Simulation summary

Within GFN1-xTB (tight binding), monoclinic Ga2InAs2P in Cm is found to have a volume per atom of 24.0 Å3/atom.
SiO2 in I-42d was studied in r²SCAN+D3(BJ), where its calculated direct band gap equals 6.674 eV. When SiO2 (P42/mnm) is measured, the optical gap is 8.75 eV (single crystal, 290 K, optical absorption threshold).
Within SevenNet-0 (machine-learned potential), LiAgBiAsO6 in R3 is found to have a volume per atom of 13.6 Å3/atom.
trigonal ordered Mg0.5Hg0.5Te in P3m1 was studied in PET-OMAD-S (machine-learned potential), where its B_0 equals 38 GPa.
monoclinic Si6CGe5 in C2 was studied in PET-OMAD-S (machine-learned potential), where its volume per atom equals 18.8 Å3/atom.
Within r2SCAN, orthorhombic MoTa3 in Immm is found to have a frequency of the lowest Γ-point optical mode (negative values denote imaginary frequencies) of 130.6 1/cm.
monoclinic Pb2Na2S3 in C2/m (+0.75% strain applied along the [001] axis) was studied in HSE12, where its calculated energy gap equals 2.13 eV.
NaCl-type GaSb was studied in HISS (remark: doubtful: it includes the strain energy of another functional's geometry), where its energy relative to zinc blende equals 409.8 meV per atom.
V2AsC in P63/mmc was studied in r2SCAN, where its volume per atom equals 11.8 Å3/atom.
Within optB88-vdW, rhombohedral SnScSbTe4 in R3m (+2% strain applied along the [0001] axis) is found to have a calculated direct band gap of 0.593 eV.
Within GLLB-SC, ferroelectric orthorhombic ZrO2 ((010)-plane biaxial strain: +1%, cell clamped out of plane) is found to have a calculated direct band gap of 7.141 eV. When unstrained ZrO2 (monoclinic, P21/c) is measured, the smallest direct gap is 5.3 eV (electron energy loss spectroscopy).
hexagonal BaAsSi in P-6m2 was studied in PBEsol, where its ρλ figure of merit for basal-plane transport equals 12.94 10⁻¹⁶ Ω m² and its ρ_0λ along c equals 24.38 10⁻¹⁶ Ω m².